compound; space group; case; lab value; theory; remark; result
Li₁₀Mn₈Ni₉Ge₉; #119; -; -; r²SCAN; -; "ρ_calc 6.26 g/cm^3; ΔE vs. competing phases 74 meV per atom; E_coh 3.57 eV/atom; DOS(E_F) 0.28 per eV per atom"
La₂MnPtO₆; #14; -; -; r2SCAN+U; -; calculated VBM–CBM gap 1.96 eV
Mn₂O₃ (manganese(III) oxide); #148; u: 6.8, double counting: following, kelvin: 600; Mn2O3 (ζ, perovskite, P-1): band gap 0.45 eV (direct); PBEsol+DMFT at 600 K with U = 6.8 eV and no U on the anions, paramagnetic; -; "DMFT bandgap E_g in the PM phase 1.8 eV; maximum single-axis long-lived local moment of the paramagnetic phase from DMFT 4.7 μ_B; largest unscreened (instantaneous) local moment along one axis within DMFT 4.75 μ_B"
VMo₃Ni₂B₄; #25; -; -; r²SCAN; -; calculated VBM–CBM gap 0.00 eV
Hf₅Rh₃; #193; -; -; r²SCAN; -; ΔE_f -0.68 eV/atom
perovskite CeFeO₃; -; -; -; r²SCAN; -; volume 11.9 Å^3/atom
BaTa2O6; Fm-3m; -; BaTa2O6 (tetragonal, P4/mbm): band gap 3.8 eV; HSE06; -; calculated minimum direct band gap 3.43 eV
Tl₂Cu₂O₃; #12; -; -; r2SCAN+rVV10; -; "modulus of elasticity in shear 21 GPa; modulus of elasticity in tension 56 GPa"
NeFeF₃; #221; -; -; PBEsol; -; "frontier d-electron bandwidth W 3.40 eV; maximum hopping amplitude t_max of the frontier d bands 0.457 eV; spread of the on-site energies of the frontier d orbitals 1.21 eV"
layered lithium iron(III) oxide; #166; -; -; r2SCAN+U; -; volume 9.2 Å^3/atom
TiTaCo; Fddd; -; -; PBE; -; total magnetic moment per atom 0.00 μ_B/atom
vacancy-ordered double perovskite rubidium hexachloroplatinate; -; -; volume 26.82 Å³/atom (diffraction); PBE; -; volume 29.8 Å^3/atom
Sr2BeP2; Cmc21; -; -; HSE06; -; volume 24.6 Å^3/atom
CsMn₂F₆; #92; -; -; r2SCAN+rVV10; -; "maximum local magnetic moment 3.78 μ_B; saturation magnetization 0.73 T; absolute DOS spin polarization at E_F 100 %; energy change from FM to the most stable non-FM ordering 15 meV per magnetic atom"
KMnCl3; Pm-3m; -; KMnCl3 (tetragonal perovskite): density 2.67 g/cm³ (flotation in toluene); r2SCAN+U+rVV10; -; "ρ_calc 2.68 g/cm^3; ΔE vs. competing phases 28 meV per atom"
PdPtSi; #189; -; -; r²SCAN; -; total magnetic moment per atom 0.00 μ_B/atom
BeNiO₃; #194; no spin; -; r²SCAN; -; volume 10.8 Å^3/atom
Pr₂MgO₄; #64; -; -; HSE06; 4f levels left out; calculated VBM–CBM gap 4.76 eV
HfSnS₃; #62; -; -; r²SCAN; -; K_0 23 GPa
NaFeO3; R-3; -; -; PBE; -; volume 11.3 Å^3/atom
SbAsTe; #7; -; -; r2SCAN+D4; -; total magnetic moment per atom 0.00 μ_B/atom
Cs₂CaI₂Cl₂; #139; -; -; HSE06; -; calculated VBM–CBM gap 5.41 eV
Eu₆Sn₂NF; #225; -; -; r²SCAN; -; total magnetic moment per atom 4.20 μ_B/atom
PbTa2O6; P-31m; -; -; PBE; -; "ρ_calc 8.19 g/cm^3; ΔE vs. competing phases 7 meV per atom; E_coh 6.74 eV/atom"